{"formula": "SnAgLa2Se5", "sg": "Cmc21", "xc": "r2SCAN+rVV10", "volume per atom [A^3/atom]": 25.6}
{"formula": "C7H6Cl2N2S", "sg": "P-1", "lab value": "volume 12.70 Å³/atom (291 K, diffraction)", "xc": "r2SCAN+rVV10", "volume per atom [A^3/atom]": 11.9}
{"formula": "AlIrRuHf", "sg": "F-43m", "xc": "DFT (r2SCAN)", "volume per atom [A^3/atom]": 15.2}
{"formula": "Pt3PdSr2Si4", "sg": "P-4m2", "xc": "DFT (r2SCAN)", "volume per atom [A^3/atom]": 18.3}